Computed values

According to AM05, S substituting for O in PbO2 [Pnnm] (1 in 16) has a calculated E<sub>LUMO</sub> − E<sub>HOMO</sub> of 0.164 eV.
At the r²SCAN level, a neutral Zr-on-Y antisite (Zr<sub>Y</sub>) (6-fold site) in trigonal Y<sub>3</sub>Zr<sub>2</sub>N<sub>4</sub> [P-3m1, trigonal] (36-atom supercell) shows a mean outward relaxation of the nearest neighbours around the defect of -0.093 Å and a maximum host-atom displacement Δr<sub>max</sub> of 0.094 Å.
At the r2SCAN+D3(BJ)-ATM level, an Y dopant on a Ta site (Y<sub>Ta</sub>) in wolframite InTaO<sub>4</sub> (substitution level 1/4) shows a net μ<sub>spin</sub> per cell of 2 μB and a maximum site-projected spin moment of 0.596 μB.
According to PET-OMat-S (machine-learned potential), cubic Ti<sub>3</sub>In [Fm-3m, cubic] has an atomic volume of 18.3 Å3/atom.
At the HISS level, cubic ordered Ta<sub>0.5</sub>Nb<sub>0.5</sub>W [F-43m, cubic] shows a near-Fermi-level density of states (DOS, window half-width ≈ 0.4 eV) of 0.630 states/eV per atom, an isotropic shear modulus μ (Hill approximation) of 59.91 GPa, an aggregate Young's modulus Y (VRH) of 167.3 GPa, a single-crystal elastic constant C11 of 398.4 GPa, a single-crystal elastic constant C12 of 204.3 GPa and a single-crystal elastic constant C44 of 42.94 GPa.
At the r²SCAN level, a Ta dopant on a W site (Ta<sub>W</sub>) in rhombohedral Nb<sub>3</sub>WC<sub>4</sub> [R-3m, rhombohedral] (substitution level 1/4) shows an a-axis length of 3.151 Å, a length of lattice vector c of 30.87 Å, a mean dopant-site bond length (CN = 6) of 2.207 Å and a volumetric strain based on volume per atom of 0.474 %.
According to mBEEF, TiCuAgF8 [P3m1] has a magnetization M of 0.09 μ_B/atom.
According to mBEEF, a film with its surfaces parallel to the (100) planes of Mg<sub>2</sub>Zn<sub>2</sub>Al (approximately 13 Å thick, indexed in the ordered unit cell, with Pb on the outermost Mg sites) (remark: doubtful) has a near-Fermi-level density of states (DOS, window half-width ≈ 0.2 eV) of 0.390 states/eV per atom.
According to HSE, a Zn dopant on an In site (Zn<sub>In</sub>) (site 1 of 2) in orthorhombic Ca<sub>2</sub>In<sub>3</sub> [Fdd2, orthorhombic] (substitution level 1/18) has a near-Fermi-level density of states (DOS, window half-width ≈ 0.4 eV) of 0.394 states/eV per atom.
According to r²SCAN, a sheet of SnHfSe3 [P21/m] (1 layer) has an electron affinity of 4.75 eV.
At the r²SCAN level, tetragonal LaCuRhGe<sub>2</sub> [I-4m2, tetragonal] shows a heat of formation of -0.71 eV per atom.
At the MEAM (force field) level, tetragonal V<sub>7</sub>Co [I4/mmm, tetragonal] shows a compression modulus of 159 GPa.
According to r²SCAN, Mg2InY3Zn3 [Amm2] has a density ρ of 5.177 g cm⁻³, a mean NN distance of 2.881 Å, an a-axis length of 4.383 Å, a cell length b of 12.61 Å, a length of lattice vector c of 7.267 Å and a mean nearest-neighbour (NN) distance of magnesium for a coordination number of 12 of 3.144 Å.
At the LDA level, monoclinic Mn<sub>2</sub>CoIrNi<sub>5</sub> [Cm, monoclinic] (remark: doubtful: it includes the strain energy of another functional's geometry) shows a mixing energy relative to Mn<sub>2</sub>Co<sub>2</sub>Ni<sub>5</sub> and Mn<sub>2</sub>Ir<sub>2</sub>Ni<sub>5</sub> in the C2/m structure of 13.28 meV/atom.
At the vdW-DF level, monoclinic LuMoO<sub>4</sub> [C2/c, monoclinic] shows a near-Fermi-level density of states (DOS, window half-width ≈ 0.4 eV) of 0.272 states/eV per atom, a spin polarization ratio near the Fermi energy of 81.35 % and a maximum site-projected spin moment of 0.760 μB.
At the r²SCAN level, a (010)-oriented surface of orthorhombic MgHg<sub>2</sub>SSe<sub>2</sub> [Cmc2<sub>1</sub>, orthorhombic] (d<sub>slab</sub> = 3.6 Å) shows a calculated min. direct gap of 1.846 eV.
At the HSE level, tetragonal In<sub>2</sub>SnTe [I-42d, tetragonal] shows a calculated E<sub>LUMO</sub> − E<sub>HOMO</sub> of 0.188 eV.
At the SCAN level, beta-Mg<sub>2</sub>Si shows an atomic volume of 21.0 Å3/atom. As measured, it has a volume of 21.34 Å³/atom (diffraction).
At the r2SCAN+rVV10 level, a neutral H interstitial defect (H<sub>i</sub>) in tetragonal SrVNiAs<sub>2</sub> [I-4m2, tetragonal] (25-atom supercell) shows a near-Fermi-level density of states (DOS, window half-width ≈ 0.4 eV) of 0.415 states/eV per atom, a spin polarization ratio near the Fermi energy of 41.75 %, a net μ<sub>spin</sub> per cell of 6.333 μB and a maximum site-projected spin moment of 1.563 μB.
At the r²SCAN level, WSi2O6 [C2/c] shows a calculated max. energy gap near E<sub>F</sub> of 1.785 eV and a calculated E<sub>LUMO</sub> − E<sub>HOMO</sub> of 0.475 eV.
According to optB88-vdW, a neutral lithium interstitial defect in orthorhombic ZrGeSiN4 [I212121, orthorhombic] (28-atom host supercell, chemical potentials taken from the elemental phases) (remark: doubtful: it includes the strain energy of another functional's geometry) has a defect formation enthalpy ΔH<sub>f</sub> of 1.86 eV.
According to MACE-MPA-0 (machine-learned potential), a Mn dopant on a Ge site (Mn<sub>Ge</sub>) (6-fold site) in tetragonal Ge<sub>3</sub>N<sub>4</sub> [I4<sub>1</sub>/amd, tetragonal] (substitution level 1/12) has a substitution energy E<sub>sub</sub> of -0.20 eV.
At the GGA-PBEsol level, a Ga dopant on a Ge site (Ga<sub>Ge</sub>) in tetragonal La<sub>2</sub>Ir<sub>4</sub>GeAs<sub>3</sub> [P-4m2, tetragonal] (substitution level 1/4) shows a near-Fermi-level density of states (DOS, window half-width ≈ 0.4 eV) of 0.532 states/eV per atom.
At the GGA-PBEsol level, a (100)-oriented surface of tetragonal HfCuSiAs [P4/nmm, tetragonal] (d<sub>slab</sub> = 3.6 Å) shows a workfunction of 4.76 eV.